{"formula": "pyrochlore Y2Ti2O7", "sg": "Fd-3m", "xc": "rev-vdW-DF2", "second-order elastic constant C33 [GPa]": 344, "second-order elastic constant C44 [GPa]": 99.8, "second-order elastic constant C66 [GPa]": 99.8, "experiment": "C44 97.2 GPa (at room temperature, by resonant ultrasound spectroscopy, on a single crystal)"}
{"formula": "NbRh3", "sg": "Pm-3m", "xc": "PBEsol", "second-order elastic constant C33 [GPa]": 448, "second-order elastic constant C44 [GPa]": 203, "second-order elastic constant C66 [GPa]": 203}
{"formula": "CsCl-type caesium auride", "xc": "rev-vdW-DF2", "mean atomic volume [Å³/atom]": 38.1, "experiment": "volume 38.60 Å³/atom (293 K, diffraction)"}
{"formula": "antifluorite dipotassium selenide", "xc": "r2SCAN+D4", "mean atomic volume [Å³/atom]": 37.4, "experiment": "volume 37.69 Å³/atom (diffraction)"}
{"formula": "zirconium(III) iodide", "sg": "Pmmn", "xc": "optB86b-vdW", "a [Å]": 6.488, "b-axis lattice constant [Å]": 12.594, "c lattice constant [Å]": 7.275, "experiment": "a = 6.679, b = 12.594, c = 7.292 Å (293 K, diffraction, on the paper's own axes)"}
{"formula": "B32 lithium aluminide", "xc": "RPBE", "E_form [eV/atom]": -0.17, "experiment": "formation enthalpy -48.1 kJ/mol (298 K)"}
{"formula": "CuB2O4", "sg": "I-42d", "xc": "r2SCAN0", "a [Å]": 11.425, "c lattice constant [Å]": 5.596, "experiment": "a = 11.506, c = 5.644 Å (tetragonal)"}
{"formula": "m-zirconium oxide", "xc": "r2SCAN0", "a [Å]": 5.132, "b-axis lattice constant [Å]": 5.195, "c lattice constant [Å]": 5.300, "β [deg]": 99.33, "experiment": "a = 5.147, b = 5.204, c = 5.313 Å (X-ray powder diffraction, on the paper's own axes)"}
{"formula": "CsH2PO4", "sg": "P21/m", "xc": "vdW-DF-cx", "second-order elastic constant C33 [GPa]": 36.8, "second-order elastic constant C44 [GPa]": 10.5, "second-order elastic constant C66 [GPa]": 8.5}
{"formula": "In2BaO4", "sg": "P21/c", "xc": "r2SCAN+rVV10", "mean atomic volume [Å³/atom]": 14.6, "experiment": "volume 14.68 Å³/atom (diffraction)"}
{"formula": "V2Ba2Te2O11", "sg": "P21/m", "xc": "MS2", "a [Å]": 7.522, "b-axis lattice constant [Å]": 7.666, "c lattice constant [Å]": 9.612, "β [deg]": 93.83}
{"formula": "3R-copper(I) ferrite", "xc": "r2SCAN", "mean atomic volume [Å³/atom]": 11.3, "experiment": "volume 11.41 Å³/atom (diffraction)"}
{"formula": "ZrSi2", "sg": "Cmcm", "xc": "vdW-DF3-opt2", "a [Å]": 3.693, "b-axis lattice constant [Å]": 14.754, "c lattice constant [Å]": 3.670, "experiment": "a = 3.72, b = 14.76, c = 3.67 Å (diffraction, on the paper's own axes)"}
{"formula": "tetragonal dimanganese antimonide", "xc": "PBEsol", "μ_spin(Mn) [μB]": 2.97, "experiment": "ordered moment 2.1 μB (Cu2Sb type, for Mn, Mn1 site, antiparallel to Mn2)"}
{"formula": "indium monobromide", "sg": "Cmcm", "xc": "r2SCAN0", "mean atomic volume [Å³/atom]": 33.1, "experiment": "volume 32.67 Å³/atom (diffraction)"}
{"formula": "BiPdEr", "sg": "F-43m", "xc": "optB88-vdW", "bulk elastic modulus [GPa]": 85}
{"formula": "delafossite copper indium oxide", "sg": "R-3m", "xc": "revPBE+D3", "remark": "without LO-TO splitting", "highest Γ-point phonon frequency [1/cm]": 644, "experiment": "highest zone-centre phonon 678 cm⁻¹ (3-layer polytype, powder, Raman)"}
{"formula": "europium hexaboride", "sg": "Pm-3m", "xc": "PBE0", "mean atomic volume [Å³/atom]": 10.3, "experiment": "volume 10.51 Å³/atom (diffraction)"}
{"formula": "In2Eu3P4", "sg": "Pnnm", "xc": "r2SCAN0", "theoretical minimum direct band gap [eV]": 1.33, "experiment": "band gap 0.5 eV (approximate, from Eg/2kT fit over 130-300 K, resistivity vs temperature)"}
{"formula": "defect chalcopyrite mercury gallium sulfide", "xc": "HSE06", "mean atomic volume [Å³/atom]": 23.1, "experiment": "volume 22.21 Å³/atom (diffraction)"}
{"formula": "hcp Hf", "sg": "P63/mmc", "xc": "LAK", "bulk elastic modulus [GPa]": 112, "experiment": "bulk modulus 110.4 GPa (295 K, ultrasonic interferometry)"}
{"formula": "caesium hexafluorohafnate", "sg": "P-3m1", "xc": "vdW-DF3-opt2", "theoretical minimum direct band gap [eV]": 7.36}
{"formula": "CdTl4I6", "sg": "P4/mnc", "xc": "r2SCAN+D4", "E_form [eV/atom]": -0.76}
{"formula": "cadmium thiochromite thiospinel", "xc": "optB88-vdW", "a [Å]": 10.300, "experiment": "a = 10.21 Å (spinel)"}
{"formula": "copper", "xc": "r2SCAN+D4", "second-order elastic constant C33 [GPa]": 212, "second-order elastic constant C44 [GPa]": 96.8, "second-order elastic constant C66 [GPa]": 96.8, "experiment": "C44 75.3 GPa (fcc, single crystal, 298 K), C66 75.2 GPa (single crystal)"}
{"formula": "NiLa3", "sg": "Pnma", "xc": "rev-vdW-DF2", "E_form [eV/atom]": -0.20, "experiment": "formation enthalpy -52.1 kJ/mol"}
{"formula": "YAH (yttrium monoaluminate)", "case": "r2SCAN-optimized structure", "xc": "G₀W₀@r2SCAN, plus r2SCAN's shift by spin-orbit coupling", "theoretical minimum direct band gap [eV]": 6.58}
{"formula": "RbPSe6", "sg": "Pca21", "xc": "BEEF-vdW", "E_form [eV/atom]": -0.36}
{"formula": "delta-titanium dihydride", "sg": "Fm-3m", "xc": "r2SCAN", "net magnetic moment μ [μ_B/atom]": 0.07}
{"formula": "Ag3VO4", "sg": "C2/c", "xc": "PBE0", "theoretical minimum direct band gap [eV]": 3.37}
{"formula": "ottemannite ditin trisulfide", "xc": "HSE06", "a [Å]": 9.253, "b-axis lattice constant [Å]": 3.748, "c lattice constant [Å]": 14.579, "experiment": "a = 8.878, b = 3.751, c = 14.02 Å (diffraction, on the paper's own axes)"}
{"formula": "T′-phase neodymium copper oxide", "xc": "vdW-DF-cx", "mean atomic volume [Å³/atom]": 13.5, "experiment": "volume 13.45 Å³/atom (20 K, diffraction)"}